- CdBe3STe3 in R3m: PBEsol+U+SOC volume 22.6 Å³ per atom
- Pb$_5$SnS$_5$Se in P3m1: r2SCAN meta-GGA volume 26.8 Å³ per atom
- Pb3S2Se in I4/mmm: SCAN+rVV10 volume 27.1 Å³ per atom
- Ti$_4$Pt$_3$Cu in Pmmm: r2SCAN meta-GGA volume 15.0 Å³ per atom
- ilmenite-type magnesium metagermanate, -3% biaxial strain in the (10-10) plane: MACE-MPA-0+D3(BJ) (machine-learned potential) volume 9.5 Å³ per atom [expt.: unstrained MgGeO3 (R-3): volume 9.67 Å³/atom (diffraction)]
- Pb$_3$SeTe$_2$ in Immm, +1% biaxial strain in the (001) plane: r2SCAN meta-GGA volume 33.5 Å³ per atom
- diboron trisulfide in Cmc2$_1$: r2SCAN meta-GGA volume 14.4 Å³ per atom [expt.: B2S3 (P21/c): volume 20.04 Å³/atom (diffraction)]
- NaHClBr in Cm, -0.75% biaxial strain in the (100) plane: DFT (PBEsol) volume 25.5 Å³ per atom
- Al3BN2P2 in P-4m2: HSE06 hybrid DFT volume 12.8 Å³ per atom
- Ti$_3$Pt$_2$CoAl$_3$ in P$\bar{6}$2m: r2SCAN meta-GGA volume 15.0 Å³ per atom
- LiRb2N in P-4m2: r2SCAN+D3(BJ) volume 27.2 Å³ per atom
- Ge$_8$S$_3$SeTe$_4$ in R$\bar{3}$m: PET-OMat-S (machine-learned potential) volume 23.9 Å³ per atom
- BaFeRhP2 in I-4m2, -0.5% uniaxial strain along [001]: r2SCAN+rVV10 volume 18.6 Å³ per atom
- CaScPO in Pmma: MACE-MPA-0+D3(BJ) (machine-learned potential) volume 18.7 Å³ per atom
- NbWAu$_2$ in Pmmm: DFT (PBEsol) volume 16.4 Å³ per atom
- LaAg$_2$Al$_2$ in I4/mmm, at 1.5 GPa: OFR2 volume 20.6 Å³ per atom
- ReMoS3Te in P3m1, at 3 GPa: rVV10 volume 19.0 Å³ per atom
- MoNb$_3$C$_2$N$_2$ in P4/mmm: r2SCAN-L volume 10.9 Å³ per atom
- Cd5Se4Te in R3m: r2SCAN meta-GGA volume 30.1 Å³ per atom
- In$_2$TeS in Pmn2$_1$, +2% uniaxial strain along [001]: DFT-LDA (remark: doubtful: it relaxed to a cell whose proportions differ from the given one's by over 8%) volume 26.7 Å³ per atom
- MoRuNi$_2$ in I$\bar{4}$m2: MACE-MPA-0 (machine-learned potential) volume 12.9 Å³ per atom
- Zr5Sn3O16 in P1: rigid-ion Morse (force field) (remark: doubtful: the cell isn't fully relaxed) volume 11.2 Å³ per atom
- TiMoGe$_2$Si$_2$ in Amm2: HSE06 hybrid DFT volume 14.4 Å³ per atom
- Gd$_3$YIr$_6$Ga$_2$ in R3m: HSE06 hybrid DFT volume 18.0 Å³ per atom